Calculated properties

SCAN gives Sn [Fm-3m] a volume of 27.2 Å³ per atom. In experiments on Sn (I41/amd), the volume is 27.06 Å³/atom (298 K, diffraction). GGA-PBEsol gives Cd3Se2Te [P3m1] a volume of 30.2 Å³ per atom. GGA-PBEsol gives Al2CdPt [P-3m1] a volume of 19.7 Å³ per atom. DFT-LDA gives PdCrOSe [Pm] (-1.5% uniaxial strain along [100]) a volume of 13.4 Å³ per atom. GGA-PBEsol predicts that MnP-type PtGe has a volume of 16.2 Å³ per atom. Experimentally, it has a volume of 16.14 Å³/atom (diffraction). PET-OMat-S (machine-learned potential) gives MnCdSe2 [Cm] a volume of 27.8 Å³ per atom. PET-OMAD-S+D3(BJ) (machine-learned potential) predicts that Pt4NaKSe3S3 [Cm] (-0.8% biaxial strain in the (001) plane) has a volume of 20.7 Å³ per atom. WC predicts that BaCaCu2O4 [Amm2] (at 8 GPa) has a volume of 13.4 Å³ per atom. GGA-PBE predicts that ilmenite SnMgO3 has a volume of 12.0 Å³ per atom. PBE+D3(BJ) predicts that TiZrN2I2 [Pmm2] (-0.8% uniaxial strain along [100]) has a volume of 22.0 Å³ per atom. DFT-LDA gives chalcopyrite CuAlS2 [I-42d] (-2% uniaxial strain along [001]) a volume of 17.7 Å³ per atom. When unstrained CuAlS2 (I-42d) is measured, the volume is 18.38 Å³/atom (diffraction). PBE+D3(BJ) gives Mo4S3Se5 [P3m1] (P3m1 order with 10% unlike pairs) a volume of 18.8 Å³ per atom. MACE-MPA-0 (machine-learned potential) predicts that MgPd2Sr2 [C2/c] has a volume of 26.4 Å³ per atom. PET-OMAD-S (machine-learned potential) predicts that TiNbMo4 [P2/m] has a volume of 15.6 Å³ per atom. GGA-PBE gives Hf4CN [P2/c] a volume of 16.1 Å³ per atom. GGA-PBEsol predicts that ZnPb2O3 [Immm] has a volume of 15.3 Å³ per atom.